Computed values

We ran WC on Hf6ZnBi2 (No. 189) and found that its mean atomic volume is 21.5 A^3/atom.
We ran HSE06 hybrid DFT on La2AsTe (No. 67) and found that its mean atomic volume is 31.6 A^3/atom.
We ran r2SCAN meta-GGA on Mg2ZnCdO4 (No. 1) (Cm ordering) and found that its mean atomic volume is 10.4 A^3/atom.
When MnRh2Pt6 (No. 12) is calculated with SevenNet-0 (machine-learned potential) (remark: not the ground state), the mean atomic volume is 15.0 A^3/atom.
We ran MACE-MPA-0+D3(BJ) (machine-learned potential) on Pb2Hg2STe3 (No. 156) and found that its mean atomic volume is 37.3 A^3/atom.
When C12H12Se4 (No. 12) (at 4.5 gigapascals) is calculated with rVV10, the mean atomic volume is 9.9 A^3/atom.
When D03 Fe3Ge ((110) biaxial strain, ε = +1%) is calculated with DFT (PBEsol), the mean atomic volume is 11.3 A^3/atom. When unstrained Fe3Ge (P63/mmc) is measured, the volume is 12.21 Å³/atom (diffraction).
We ran r2SCAN meta-GGA on B-tantalum(V) oxide ((001) biaxial strain, ε = +1%) and found that its mean atomic volume is 12.2 A^3/atom. When unstrained Ta2O5 (Pmmm) is measured, the volume is 12.73 Å³/atom (diffraction).
When Bi2RuAlO6 (R-3) is calculated with MACE-MPA-0 (machine-learned potential), the mean atomic volume is 12.1 A^3/atom.
When rubidium thioarsenate (No. 217) is calculated with r2SCAN+D3(BJ)-ATM, the mean atomic volume is 31.0 A^3/atom.
When Hg3S2Se (No. 115) is calculated with MACE-MPA-0 (machine-learned potential), the mean atomic volume is 28.4 A^3/atom.
When copper germanium selenide (No. 9) is calculated with r2SCAN meta-GGA, the mean atomic volume is 21.6 A^3/atom. As measured, it has a volume of 21.48 Å³/atom (293 K, diffraction).